Computed values

As measured, PbSe (rocksalt, Fm-3m) has a smallest direct gap of 0.29 eV (300 K, direct). According to GGA-PBE, PbSe (Cmcm) has a theoretical Eg^dir of 0.796 eV.

According to GGA-PBE, a V_N (q = 0) center (next to 3 Ge) in ordered Sn1.5Ge1.5N4 (R3) (28-atom host supercell) (remark: doubtful) has a total magnetic moment per cell of 0.097 μ_B and a largest local magnetic moment (spin contribution) of 0.010 μ_B.

Experiment gives GaAlO3 (alloy, R-3c) a band gap of 6.45 eV (film, XPS energy-loss onset). At the GW (G0W0@PBE) level, GaAlO3 (R32) shows a theoretical bandgap energy of 6.3 eV.

According to MACE-MPA-0 (machine-learned potential), Pb2ZrNbO6 (P4/m) has a bulk modulus K of 147 GPa.

According to GGA-PBEsol, Au2SiPSb (Amm2) has a mean atomic volume of 21 Å³/atom.

According to PET-MAD-S 1.6 (machine-learned potential), the (11-20) surface of InAlSb2 (P3m1) (6.8 Å film) has a surface energy σ of 0.5 J/m².

At the MACE-MPA-0 (machine-learned potential) level, a V_Te (q = 0) center (site 1 of 3) in ordered MoS0.5Te1.5 (P3m1) (relative to the pure elements, supercell of 24 atoms) (remark: doubtful: it includes the strain energy of another functional's geometry) shows a formation energy E_f of 2.0 eV.

At the GGA-PBE level, a (11-20)-oriented surface of LuY2Ni3Sb3 (P3m1) (6.7 Å thick) shows a mean nearest-neighbour distance of 2.646 angstrom, a film thickness t from the outermost nuclear positions of 4.753 angstrom and a minimum interatomic distance of 2.576 angstrom.

At the LDA level, an Ag_Cd center (next to 2 Se and 2 Te) in ordered CdS0.25Te0.5Se0.25 (Pmm2) (6.25% Ag-doped) shows a theoretical largest eigenvalue gap in the neighborhood of the Fermi level of 0.274 eV and a theoretical occupied-unoccupied gap of 0.000 eV.

At the GGA-PBEsol level, a (010)-oriented surface of ordered Mg0.5Zn0.5O (Pmc21) (11.2 Å thick) shows a mean nearest-neighbour distance of 1.932 angstrom, a film thickness t from the outermost nuclear positions of 9.326 angstrom and a minimum interatomic distance of 1.891 angstrom.

At the MACE-MPA-0 (machine-learned potential) level, PdPtS2 (P2/m) shows a lowest optical phonon frequency at Γ (imaginary shown as negative) of 41.28 cm⁻¹.

According to LDA, a (10-10)-oriented surface of TiNb2CN2 (P-3m1) (5.4 Å thick) has a theoretical bandgap energy of 0.0 eV.

At the HSE06@PBE level, a (11-20)-oriented surface of InAlO3 (R3c) (7.7 Å thick) shows an ionization energy of 7.8 eV.

At the r2SCAN+D3(BJ)-ATM level, a Ga_V (q = 0) center in Mg2GaVP4 (I-4) (relative to the pure elements, supercell of 32 atoms) (remark: doubtful: it includes the strain energy of another functional's geometry) shows a formation energy E_f of 1.3 eV.

At the GGA-PBE level, ordered Mg0.5Zn0.5GeO3 (R3) (remark: doubtful) shows a hole conductivity effective mass (directional harmonic mean) of 2.612 m_e.

At the GGA-PBE level, ordered Hg0.125Zn0.875Se0.875S0.125 (Pm) shows a formation energy from the elements of -0.6 eV atom⁻¹.